Simulation summary

KFe2Ge4O11(OH) in P-1 by r2SCAN+U -> shear modulus 63.8 GPa, Young's modulus 164 GPa
CuMn2InO4 in P-3m1 by r2SCAN+U -> shear modulus 30 GPa, Young's modulus 83 GPa
cubic GeTe by r2SCAN+rVV10 -> shear modulus 48 GPa, Young's modulus 110 GPa; vs measured: GeTe (R3m): shear modulus = 23.4 GPa (ultrasonic pulse-echo time of flight), Young's modulus = 50.9 GPa (resonant ultrasound spectroscopy at room temperature)
Co4Pd6Pt4Be in I4/mmm by PBEsol -> shear modulus 92 GPa, Young's modulus 244 GPa
CaPtTl2 in Cmcm by r2SCAN -> shear modulus 20 GPa, Young's modulus 53 GPa
ScTi2VRu8Ge3As in P4/mmm by r2SCAN -> shear modulus 124 GPa, Young's modulus 316 GPa
Cs2NaAlF6 in Fm-3m by r2SCAN -> shear modulus 18.4 GPa, Young's modulus 48.5 GPa
Zn3(PO4)2 in Aea2 by r2SCAN -> shear modulus 33 GPa, Young's modulus 88 GPa
BaMn2BiAs in I4mm by r2SCAN -> shear modulus 23 GPa, Young's modulus 59 GPa
Fe2Rh in P-3m1 by r2SCAN -> shear modulus 75 GPa, Young's modulus 199 GPa
Mn2Al in I4/mmm by r2SCAN -> shear modulus 76 GPa, Young's modulus 176 GPa
Ti4Ta7Mn in P4/mmm by r2SCAN -> shear modulus 46 GPa, Young's modulus 124 GPa
Rh3Be2As in P-3m1 by r2SCAN -> shear modulus 78 GPa, Young's modulus 207 GPa
FrNdCdPo3 in Cmcm by r2SCAN+rVV10 -> shear modulus 12 GPa, Young's modulus 30 GPa
LiCr5Si8O24 in P-1 by r2SCAN+U+rVV10 -> shear modulus 31 GPa, Young's modulus 79 GPa
Hf2Ni9Ge in P4/mmm by PBEsol -> shear modulus 99 GPa, Young's modulus 255 GPa
NaSrHgCdGeBi in P2_1/m by r2SCAN -> shear modulus 22 GPa, Young's modulus 56 GPa
TiV2O6 in P4_2/m by r2SCAN+U -> shear modulus 104 GPa, Young's modulus 268 GPa
ZnThO3 in Pnma by r2SCAN -> shear modulus 63 GPa, Young's modulus 168 GPa
BC3N in R3m by r2SCAN -> shear modulus 476 GPa, Young's modulus 1036 GPa
Mn5PdPt4 in C2/m by r2SCAN -> shear modulus 91 GPa, Young's modulus 232 GPa
Sc3TiO2N2 in P4/mmm, no spin by r2SCAN -> shear modulus 154 GPa, Young's modulus 375 GPa
Co18Ni8Sn in Im-3m by r2SCAN -> shear modulus 67 GPa, Young's modulus 179 GPa
Li6Nb4Mn5H30 in Imm2 by r2SCAN -> shear modulus 61 GPa, Young's modulus 152 GPa
MnCoRu6 in Pmm2 by r2SCAN -> shear modulus 147 GPa, Young's modulus 368 GPa
La2Fe3CoGe4 in C222 by PBEsol -> shear modulus 70 GPa, Young's modulus 176 GPa
Cu2V2O7 in Fdd2 by r2SCAN+U -> shear modulus 31 GPa, Young's modulus 81 GPa
FePO4 in C2 by r2SCAN+U -> shear modulus 28 GPa, Young's modulus 73 GPa
Ir2MnGa in P4/mmm by PBEsol -> shear modulus 111 GPa, Young's modulus 290 GPa
NiAl3O4(OH)4 in P-1 by r2SCAN+U -> shear modulus 101 GPa, Young's modulus 246 GPa
BaMgMnN2 in P4/nmm by r2SCAN -> shear modulus 32 GPa, Young's modulus 86 GPa
δ-AuSn by r2SCAN -> shear modulus 23 GPa, Young's modulus 64 GPa; vs measured: Young's modulus = 87 GPa (δ, bulk specimen, nanoindentation)